[r²SCAN] Hg4MnSe2Te3 [Imm2, no. 44] (remark: not the ground state): theoretical bandgap = 0.00 eV
[r²SCAN] NiPtCl6 [R-3]: theoretical density = 4.703 g/cc, avg. NN distance r_NN = 2.356 angstrom, length of lattice vector a = 5.937 angstrom, c = 16.19 angstrom, average Cl-site bond length (2 nearest neighbors) = 2.376 angstrom
[r²SCAN] Ta2Se3 [P21/m]: length of lattice vector a = 6.614 angstrom, unit-cell edge length b = 3.425 angstrom, c = 9.271 angstrom, theoretical density = 9.778 g/cc, avg. NN distance r_NN = 2.574 angstrom, lattice angle β of the conventional cell = 104.4 deg; vs expt.: a = 6.495, b = 3.408, c = 9.206 Å (cell quoted from ICSD 42982, on the paper's own axes), density = 10.04 g/cm³ (Mo2S3 type, X-ray density, X-ray diffraction)
[PBEsol] K2Ca2BiAs [P4mm, no. 99], -0.75% biaxial strain in the (001) plane (remark: without LO-TO splitting): ω_max(Γ) = 210 1/cm
[PBEsol] Ir3Ga2Al [P4/mmm, no. 123], +1.5% biaxial strain in the (001) plane, other dimensions held (remark: without LO-TO splitting): ω_max(Γ) = 351 1/cm
[PET-OMat-S (machine-learned potential)] Nb4Pt [Fmmm, no. 69]: E_f = -0.22 eV per atom
[HSE06] YCO [C2/m, no. 12]: theoretical density = 4.582 g/cc, avg. NN distance r_NN = 1.906 angstrom, length of lattice vector a = 6.647 angstrom, unit-cell edge length b = 3.680 angstrom, c = 6.977 angstrom, lattice angle β of the conventional cell = 96.68 deg
[GW (G0W0@HSE06)] chalcopyrite copper gallium sulfide, -0.75% biaxial strain in the (001) plane: theoretical bandgap = 2.14 eV; vs expt.: unstrained CuGaS2 (chalcopyrite, I-42d): band gap = 2.5 eV (298 K, direct)
[PET-OMat-S (machine-learned potential)] GaAl6P4As3 [R3m, no. 160], -1% biaxial strain in the (11-20) plane: strain energy E_s = 2.292 meV per atom, average of the two in-plane principal stresses (tension taken as positive) = -1.637 GPa
[r²SCAN] RbK3N4F2 [Cm, no. 8]: theoretical density = 2.581 g/cc, avg. NN distance r_NN = 2.077 angstrom, length of lattice vector a = 14.20 angstrom, unit-cell edge length b = 3.831 angstrom, c = 7.049 angstrom, lattice angle β of the conventional cell = 94.91 deg
[r²SCAN] Ta2GaC MAX phase, -2.4% biaxial strain in the (0001) plane (remark: without LO-TO splitting): ω_max(Γ) = 689 1/cm
[PBEsol] La3As2Te [Immm, no. 71]: lowest optical phonon frequency at Γ (imaginary shown as negative) = 67.76 1/cm
[HSE06] CaWO4 [I41/a], -1.5% uniaxial strain along [001]: theoretical bandgap = 5.82 eV
[mBJ] K2SnHfTeSe3 [Pm, no. 6]: orientationally averaged effective hole mass (harmonic average) = 0.372 m_0
[r²SCAN] ZnHgO2 [C2/c, no. 15], -4.5% biaxial strain in the (001) plane (remark: doubtful): average ε_∞ = 6.253, n_∞ (orientational average) = 2.501
[HSE12] β-BaHfP2O8: cell volume per atom = 14.9 Å³/atom
[PBEsol] Cs4LiI5 [R-3m, no. 166]: lowest optical phonon frequency at Γ (imaginary shown as negative) = -95.31 1/cm, average ε_∞ = 3.119, n_∞ (orientational average) = 1.766, refractive index difference n_e − n_o = 0.020
[sX-LDA] cubic BaFeO3 [Pm-3m]: net spin moment = 0.80 μ_B/atom; vs expt.: saturation moment per atom = 0.7 μB (cubic perovskite, powder, in a saturating field, magnetisation)
[MACE-MPA-0+D3(BJ) (machine-learned potential)] Ba3Sn2O7 [Cmmm, no. 65], +1% biaxial strain in the (001) plane: strain energy E_s = 1.630 meV per atom, average of the two in-plane principal stresses (tension taken as positive) = 1.546 GPa
[DD-PBE0] NaGaGeO4 [I-4, no. 82]: theoretical bandgap = 6.87 eV
[r²SCAN] AgHgBi2As2 [Pm] (remark: without LO-TO splitting): ω_max(Γ) = 155 1/cm
[r²SCAN] Zr4SiC2S [P-6m2, no. 187]: E_f = -1.22 eV per atom
[PET-MAD-S 1.6 (machine-learned potential)] Hg3SSe2 [P3m1], -0.8% uniaxial strain along [11-20]: lowest optical phonon frequency at Γ (imaginary shown as negative) = 16.21 1/cm
[PBEsol] Cu3Sn [P63/mmc, no. 194], +3% biaxial strain in the (11-20) plane (remark: without LO-TO splitting): ω_max(Γ) = 214 1/cm
[SOGGA] CaNiCu2 [R3m, no. 160]: cell volume per atom = 17.0 Å³/atom
[SG4] Cd3ZnS4 [P-43m, no. 215], at 1.5 GPa: theoretical minimum direct band gap = 1.329 eV
[MEAM (force field)] L10 iron platinum (remark: without LO-TO splitting): ω_max(Γ) = 224 1/cm
[GAM] SrAlPt2Sn [I-4m2, no. 119]: cell volume per atom = 22.5 Å³/atom
[PET-OMAD-S (machine-learned potential)] GeSi3C3Sn [R3m, no. 160] (remark: without LO-TO splitting): ω_max(Γ) = 810 1/cm
[HISS] Cd2ZnSeTeS [Cc, no. 9]: orientationally averaged effective hole mass (harmonic average) = 0.350 m_0, frequency of the highest optical mode at Γ in the computed cell = 299.7 1/cm, ΔH_mix relative to Cd2ZnSeTe2 (Cmc21) and Cd2ZnSeS2 (Cmc21) = 9.969 meV per atom
[PBEsol] CaAuF5 [P-1, no. 2] (remark: doubtful): electron band mass = 3.70 m_0
[r²SCAN] barium aluminum tantalate (Ba2AlTaO6) [Fm-3m, no. 225], at 4 GPa: lowest optical phonon frequency at Γ (imaginary shown as negative) = 145.7 1/cm, average ε_∞ = 4.326, n_∞ (orientational average) = 2.080, refractive index difference n_e − n_o = 0.000